Calculated properties

matlockite-type CaHBr, isolated sheet, 1-layer slab
functional: PBE+D3(BJ)
theoretical band gap: 4.24 eV

PbSbAsO6 in P312
functional: r²SCAN
theoretical band gap: 2.38 eV

HfSe2 in P63/mmc, isolated sheet, 3 ML
functional: LDA
theoretical band gap: 0.17 eV
experiment: bulk HfSe2 (P-3m1): band gap = 1.13 eV

ZrTi2Se4Te2 in C2/m
functional: PBE+D3(BJ)
theoretical band gap: 0.00 eV

B3PAsSb in P3m1, (11-20) surface, 5.1 Å thin film
functional: LDA
theoretical band gap: 0.00 eV

B1 ZrC
functional: LDA
theoretical band gap: 0.00 eV

ZnSiN2 in P3m1, (11-20) surface, 7.7 Å thin film
functional: PBE0@PBE
theoretical band gap: 3.19 eV

CdZnGe2O6 in R3
functional: PBE+D3(BJ)
theoretical band gap: 2.01 eV

Pb2Pd in I4/mcm, (1 0 1) surface, 6.8 Å thin film
functional: r2SCAN+SOC
theoretical band gap: 0.00 eV
experiment: bulk Pb2Pd (I4/mcm): band gap = 0 eV (a metal, no gap)

orthorhombic TiNiSi in Pnma, (100) surface, 12.3 Å film
functional: PBE
theoretical band gap: 0.00 eV

zinc-blende AlP in F-43m, (110) surface, 7.7 Å film
functional: LDA
theoretical band gap: 1.34 eV
experiment: bulk AlP (F-43m): band gap = 2.45 eV (300 K, indirect absorption edge)

NbN, (10-10) film, about 8 Å thick, with Hf for the outermost Nb
functional: PBE
theoretical band gap: 0.00 eV

ordered In0.2Ga0.2Al0.6As in Cm
functional: r²SCAN
theoretical band gap: 1.49 eV

BiLaO2I2 in P4mm
functional: HSE06@PBE
theoretical band gap: 2.41 eV

tetragonal ZrO2, (1 0 1) surface, 11.8 Å thin film
functional: r²SCAN
theoretical band gap: 4.18 eV
experiment: bulk ZrO2 (tetragonal, P42/nmc): band gap = 5.8 eV

NiSi in Pmmn, (1 0 0) surface, 13.3 Å thin film
functional: PBEsol
theoretical band gap: 0.00 eV
experiment: bulk NiSi (Pnma): band gap = 0 eV (a metal, no gap)